cubic BaSnO$_3$
functional: PBE+U
calculated largest energy gap near the Fermi level: 0.922 eV
calculated HOMO-LUMO energy gap ΔE$_{HL}$: 0.922 eV
measured: band gap = 3.17 eV (cubic perovskite, single crystal, 5 K, optical absorption)

Na$_2$SbNbO$_6$ (space group Fm$\bar{3}$m, cubic)
functional: SevenNet-0 (machine-learned potential)
Poisson's ratio (Hill): 0.260
aggregate compressional wave velocity V$_P$: 7.956 km/s
isotropic aggregate V$_S$: 4.532 km/s
Debye temperature from elastic wave velocities: 643.2 K

HfZr$_4$C$_2$N$_3$ (space group Cm, monoclinic), neutral N monovacancy (site 3 of 3), 30-site supercell
functional: GGA-PBE
avg. 1NN radial relaxation around the defect (+ outward, − inward): 0.070 Å
maximum host-atom displacement Δr$_{max}$: 0.081 Å

GeBiSbTe4 (space group R3m), 2D form, 1L
functional: optB86b-vdW
remark: doubtful: it includes the strain energy of another functional's geometry
formation energy from the elements: -0.08 eV per atom

ordered MoSSe$_{0.5}$Te$_{0.5}$ (space group P3m1, trigonal), neutral Se monovacancy, 24-site supercell
functional: PBE+D3(BJ)
avg. 1NN radial relaxation around the defect (+ outward, − inward): -0.061 Å
maximum host-atom displacement Δr$_{max}$: 0.081 Å

high-pressure rhombohedral KO$_3$Cl
functional: SevenNet-0 (machine-learned potential)
volume: 17.9 Å^3/atom
measured: KO3Cl (P21/m): volume = 17.05 Å³/atom (diffraction)

rutile GeO2 (space group P42/mnm), (001) surface, 5.8 Å film
functional: DFT-LDA
remark: doubtful: it includes the strain energy of another functional's geometry
specific surface energy: 1.90 J m-2

wurtzite ZnS (10$\bar{1}$0) surface, film 9.8 angstroms in thickness
functional: PBE+D3
electron affinity (EA): 3.56 eV
measured: ZnS (phase not stated): electron affinity = 3.9 eV (300 K)

HfGa2-type TiAl$_2$ (001) surface, film 6.0 angstroms in thickness
functional: GGA-PBE
WF: 4.25 eV

GaAl3Sb4 (space group R3m)
functional: GGA-PBE
formation energy from the elements: -0.16 eV per atom

Mg4ZnS5 (space group C2/m), neutral S vacancy (next to 5 Mg and 1 Zn), 30-atom cell, from the pure elements
functional: PBE+D3(BJ)
remark: doubtful: it includes the strain energy of another functional's geometry
E$_{form}$: 4.02 eV

CuCrBr4 (space group P2/m), S substituting for Br (next to 1 Cr and 2 Cu), 1 in 16
functional: r²SCAN
remark: doubtful: it includes the strain energy of another functional's geometry
energy of substitution: 0.59 eV

CsErSe4 (space group P4/nbm)
functional: HSE06+D3(BJ)-ATM
remark: not the ground state
total magnetic moment per atom: 0.50 μ_B/atom

CdCl$_2$ (space group C2/m, monoclinic), Zn-on-Cd substitution, 1 out of 12
functional: SevenNet-0+D3(BJ) (machine-learned potential)
energy of substitution: 0.11 eV

K2TaSbO6 (space group P4/mmm), N substituting for O (next to 2 Ta), 3.33% N
functional: HSE06@PBE
calculated largest energy gap near the Fermi level: 1.711 eV
calculated HOMO-LUMO energy gap ΔE$_{HL}$: 1.711 eV
net spin magnetisation per cell: 1 μ_B
maximum local spin moment: 0.266 μ_B

C40 NbSi2 (space group P6422), (0001) surface, 6.6 Å film
functional: GGA-PBEsol
mean nearest-neighbour (NN) spacing: 2.582 Å
film thickness measured between the outermost atomic centers: 4.460 Å
shortest interatomic distance: 2.554 Å